Computed values

- Ru2VSb in Fm-3m: r2SCAN calculated E_g (direct) 0.21 eV, calculated E_gap with SO coupling 0.20 eV
- Hf2TiN4 in Pnma, no. 62: r2SCAN calculated E_g (direct) 0.90 eV
- CuFe5O8 in F-43m: r²SCAN+U+rVV10 calculated E_g (direct) 0.53 eV
- Cs2PtH6 in Fm-3m: HSE06 calculated E_g (direct) 4.89 eV
- HgGa2S2 in Pbca, no. 61: r²SCAN+rVV10 calculated E_g (direct) 1.42 eV
- AgOF in P-1, no. 2: HSE06 calculated E_g (direct) 2.03 eV
- ZrTiS6 in Pm, no. 6: r²SCAN+rVV10 calculated E_g (direct) 0.89 eV
- Bi3O2SeSCl in I4mm, no. 107: HSE06 calculated E_g (direct) 1.28 eV
- MgAl2S4 in I-4: r²SCANh calculated E_g (direct) 4.55 eV, density ρ 2.22 g/cc, energy above the lowest-energy combination of other phases 6 meV per atom [experimental value: MgAl2S4 (Pnma): optical gap = 4.33 eV (at 13 K, by optical absorption, on a single crystal)]
- GaAlO3 in Pna21: r²SCANh calculated E_g (direct) 5.17 eV, density ρ 5.09 g/cc, energy above the lowest-energy combination of other phases 21 meV per atom [experimental value: GaAlO3 (alloy, R-3c): band gap = 6.45 eV (film, XPS energy-loss onset)]
- HoCoFeCl7 in P63mc, no. 186: r²SCAN+U+rVV10 (remark: 4f levels left out) calculated E_g (direct) 2.63 eV
- Co2IBr3 in C2, no. 5: r²SCAN+U calculated E_g (direct) 2.82 eV
- GaReI6 in P-1, no. 2: r²SCAN+rVV10 calculated E_g (direct) 1.12 eV
- Bi2ZrSnS6 in P21/m, no. 11: r²SCAN+rVV10 calculated E_g (direct) 1.23 eV
- InI2 in Pnna: HSEsol calculated E_g (direct) 2.29 eV, density ρ 4.86 g/cc, energy above the lowest-energy combination of other phases -14 meV per atom [experimental value: density = 4.71 g/cm³ (298 K)]
- Sb2B4O5F8 in P1, no. 1: HSE06 calculated E_g (direct) 6.65 eV